Computed values

potassium hexabromoselenate in Fm-3m, #225 (+0.5% uniaxial deformation along [110]) was studied in DFT-LDA (remark: doubtful), where its me* equals 0.26 m₀.
Sr3VCrO6 in C2/c was studied in r2SCAN meta-GGA, where its magnetic moment per atom equals 0.09 Bohr magnetons per atom.
Within DFT-LDA, GeSnO2 in P4mm is found to have a theoretical direct gap Eg,dir of 1.582 eV.
MnFeNi6 in P4/mmm (+1.6% biaxial strain in the (001) plane, other dimensions held) was studied in DFT-LDA, where its D(E) averaged from about 0.4 eV below to about 0.4 eV above EF equals 1.044 states/eV per atom, its spin polarisation in the vicinity of the Fermi level equals -11.89 %, its largest atomic spin magnetic moment equals 2.920 Bohr magnetons, its elastic strain energy equals 8.193 meV atom⁻¹ and its average in-plane stress (tensile positive) equals 7.612 GPa.
GeBi2Se2Te2 in Pmm2, #25 was studied in optB88-vdW, where its heat of formation equals -0.14 eV/atom.
Ag2HOI in Pnma, #62 was studied in r2SCAN meta-GGA, where its hole effective mass (harmonic mean over directions) equals 1.725 m₀.
Ge3Bi2Te6 in R3m, #160 ((0001) biaxial strain, ε = +1%) was studied in DFT-LDA, where its mean atomic volume equals 29.4 A^3/atom. In experiments on unstrained Ge3Bi2Te6 (R3m), the volume is 28.37 Å³/atom (diffraction).
Within DFT (PBEsol), Hf2TiVO8 in C2/m, #12 (ε_biax = -2.4% in the (001) plane, all other strains zero) is found to have a magnetic moment per atom of 0.08 Bohr magnetons per atom.
ScPb2TaO6 in Amm2, #38 was studied in HSEsol, where its theoretical electronic band gap equals 3.87 eV.
cadmium gallium selenide in Aem2, #39 was studied in DFT (PBEsol), where its density equals 5.341 g/cm^3, its mean NN distance equals 2.433 Å, its cell parameter a equals 8.095 Å, its cell length b equals 7.948 Å and its unit-cell parameter c equals 10.97 Å. When CdGa2Se4 (defect chalcopyrite, I-4) is measured, the density is 5.32 g/cm³.
Within DFT (PBE), SnGeSi4 in P3m1, #156 is found to have a theoretical direct gap Eg,dir of 0.246 eV.
Within SevenNet-0+D3(BJ) (machine-learned potential), gallium(II) sulfide in R-3m, #166 (ε_biax = +2.4% in the (0001) plane, all other strains zero) is found to have a lowest zone-centre optic mode frequency (negative when imaginary) of 46.60 1/cm.
wurtzite MgTe in P63mc (+2.4% biaxial strain in the (0001) plane) was studied in PBE0@PBE, where its theoretical electronic band gap equals 3.66 eV. Measurements on unstrained MgTe (β, wurtzite, P63mc) find a band gap of 3.49 eV (direct).
Within r2SCAN meta-GGA, MoGeSi in I4mm, #107 is found to have a mean atomic volume of 14.2 A^3/atom.
Sn4P3 in R-3m (+0.75% uniaxial strain along [11-20]) was studied in rev-vdW-DF2, where its mean atomic volume equals 25.0 A^3/atom.
Within DFT (PBEsol), antimony tetroxide in P42/mnm, #136 (keeping the BiO2 lattice) is found to have a theoretical electronic band gap of 0.00 eV. As measured, unstrained SbO2 (phase not stated) has an optical gap of 2.95 eV (UV spectroscopy).